tetragonal Ba₂GaO₄ (space group I4/mmm)
functional: SevenNet-l3i5 (machine-learned potential)
energy of formation: -2.2 eV/atom

RaPbCl6 (space group R-3)
functional: MS1
energy of formation: -1.4 eV/atom

monoclinic Mg₅ZrTa₃ (space group C2)
functional: DFT-r2SCAN
volume: 21 Å³/atom

monoclinic ordered Ti₀.₅Zr₀.₅O₂ (space group C2/m), +3% uniaxial strain along [001], other dimensions held
functional: DFT-PBEsol
theoretical smallest direct gap: 3.389 eV
experiment: unstrained Ti0.5Zr0.5O2 (alloy, Pbcn): band gap = 3.65 eV (diffuse reflectance at room temperature)

monoclinic AuP₃O₈ (space group C2/m)
functional: DFT-r2SCAN
remark: doubtful: two programs disagree under PBEsol
mean distance to the nearest neighbour: 1.571 Å
lattice constant c: 8.351 Å
mean distance from the Au site to its 2 nearest neighbours: 2.014 Å

trigonal IrAg₂CuAl₄ (space group P3m1), +0.5% biaxial strain in the (0001) plane
functional: DFT-PBEsol
theoretical band gap: 0.0 eV

PbIn2SnO6 (space group R-3), at 1.5 GPa
functional: DFT-r2SCAN
remark: doubtful
hole mass (harmonic mean over directions): 1.367 m_e

tetragonal RbMg₄PAs₂ (space group P4/mmm)
functional: DFT-PBEsol
bulk modulus: 29 GPa

Ba2CdPBi (space group Cmc21)
functional: DFT-r2SCAN
remark: doubtful: this method may have relaxed the cell to another structure than the given one
onset of strong absorption (10 per μm): 1.694 eV
reflectance at 589 nm: 40.39 %
refractive index at 589 nm: 4.107
extinction coefficient at 589 nm: 1.216
refractive index at 193 nm: 1.164
extinction coefficient at 193 nm: 1.800

monoclinic ScSeF (space group C2/m)
functional: DSH
theoretical band gap: 3.1 eV

MgHgZn3Se5 (space group Imm2)
functional: DFT-r2SCAN
energy of formation: -0.8 eV/atom

hexagonal ordered SrAgP₀.₅Sb₀.₅ (space group P6̄m2)
functional: HSE12
volume: 26 Å³/atom

tetragonal HfAuAg (space group I4mm)
functional: RPA@r²SCAN
remark: doubtful: it includes the strain energy of another functional's geometry
energy of formation: -0.3 eV/atom

rhombohedral Sn₂Ge₅S₇ (space group R3̄m)
functional: PET-OMAD-S (machine-learned potential)
elastic constant C44: 57.06 GPa
Poisson's ratio (Hill average): 0.289
longitudinal speed of sound in a polycrystal: 4.807 km/s
transverse speed of sound in a polycrystal: 2.620 km/s
elastic Debye temperature: 319.2 K

trigonal Zr₂TiS₄Se₂ (space group P3m1), +3% uniaxial strain along [11-20], other dimensions held
functional: HSE06+D3
mean distance to the nearest neighbour: 2.536 Å
shortest distance from Se to its first shell of neighbours: 2.658 Å
longest distance from Se to its first shell of neighbours: 2.686 Å

monoclinic In₆S₂Se₂Te₅ (space group C2/m)
functional: r²SCAN+D3(BJ)
density of states within about 0.4 eV of the Fermi level: 0.209 states/eV per atom

rhombohedral Cu₃Se₂ (space group R32), at 16 GPa
functional: DFT-HSE06
volume: 15 Å³/atom
experiment: Cu3Se2 (P-421m) at ambient pressure: volume = 17.56 Å³/atom (diffraction)

monoclinic Hf₃TaS₂Te₅Se (space group Pm), +3% biaxial strain in the (010) plane
functional: r²SCAN+D3(BJ)
longest distance from Ta to its first shell of neighbours: 2.875 Å
strain normal to the (010) plane: -0.919 %

perovskite LaNiO₃ (space group R3̄c)
functional: TM
density of states within about 0.2 eV of the Fermi level: 0.315 states/eV per atom

monoclinic ordered CrBr₃.₅Cl₀.₅ (space group Cm)
functional: PBE0-1/3
theoretical band gap: 2.8 eV

cubic GeTe, at 2 GPa
functional: DFT-HSE06
remark: doubtful
theoretical smallest direct gap: 0.309 eV

LuGeSi (space group Cmcm), on the lattice of YGeSi
functional: HISS
theoretical band gap: 0.0 eV

tetragonal YZr₂N₃ (space group I4/mmm)
functional: AM05
theoretical band gap: 0.0 eV

orthorhombic BaCdH₄F₈ (space group F222)
functional: DFT-PBEsol
remark: doubtful
hole mass (harmonic mean over directions): 4.813 m_e

hexagonal Co₆BGa₂ (space group P6̄2m)
functional: PET-OMat-S (machine-learned potential)
shear modulus (Hill average): 62.66 GPa
Young's modulus (Hill average): 167.7 GPa
elastic constant C11: 243.6 GPa
elastic constant C12: 173.1 GPa
elastic constant C13: 127.6 GPa
elastic constant C33: 225.7 GPa

monoclinic MnFe₃PtNi₃ (space group Cm)
functional: DFT-r2SCAN
remark: not the ground state; doubtful
energy of formation: -0.1 eV/atom

orthorhombic ordered Ga₀.₅Al₀.₅As₀.₂₅Sb₀.₇₅ (space group Fmm2)
functional: PET-OMat-S (machine-learned potential)
volume: 28 Å³/atom

rhombohedral S (space group R-3), at 1 GPa
functional: GW (G₀W₀@r²SCAN)
theoretical smallest direct gap: 3.796 eV

tetragonal Nb₉AsO₂₅ (space group P4/n), +3% uniaxial strain along [110]
functional: DFT-PBEsol
hole mass (harmonic mean over directions): 3.349 m_e
energy relative to the unstrained cell: 7.549 meV/atom
uniaxial stress, positive in tension: 5.918 GPa

trigonal ordered CuCNTe₀.₅Se₀.₅ (space group P3m1)
functional: MACE-MPA-0 (machine-learned potential)
energy of formation: 0.2 eV/atom

rhombohedral Pb₂Zn₅S₅Se₂ (space group R3m)
functional: SG4
hole mass (harmonic mean over directions): 0.398 m_e

orthorhombic Cu₇AuIn (space group Imm2)
functional: LAK
density of states within about 0.2 eV of the Fermi level: 0.279 states/eV per atom